At the PBEsol level, BiBa$_{4}$Te$_{2}$I [I4/mmm, tetragonal] shows a mean atomic volume of 42.8 Å³/atom.
At the LDA level, Cd5S3SeTe [Imm2] shows a formation enthalpy of -0.56 eV per atom.
At the PBEsol level, NiAs-type aluminium arsenide [P6$_{3}$/mmc, hexagonal] (uniaxial [0001] strain of +1%) (remark: without LO-TO splitting) shows a highest optical phonon frequency at Γ of 371 cm⁻¹. Experimentally, unstrained AlAs (zinc blende, F-43m) has a highest zone-centre phonon of 363 cm⁻¹ (Raman).
At the optB86b-vdW level, OsMnSi$_{4}$ [P4/mmm, tetragonal] (remark: without LO-TO splitting) shows a highest optical phonon frequency at Γ of 551 cm⁻¹.
According to PBEsol, CuBaAs [P$\bar{6}$m2, hexagonal] has a mean atomic volume of 24.1 Å³/atom.
According to r2SCAN, MnCr$_{2}$Ta [F$\bar{4}$3m, cubic] (+2.4% (111) biaxial strain) (remark: without LO-TO splitting) has a highest optical phonon frequency at Γ of 291 cm⁻¹.
At the PBEsol level, NbSrNO$_{2}$ [I4cm, tetragonal] (uniaxial [110] strain of +0.5%) shows a lowest ω$_{opt}$(Γ) (< 0 if imaginary) of 89.45 cm⁻¹.
At the r2SCAN level, Sc4BS3 [Cmmm] shows a mean atomic volume of 17.2 Å³/atom.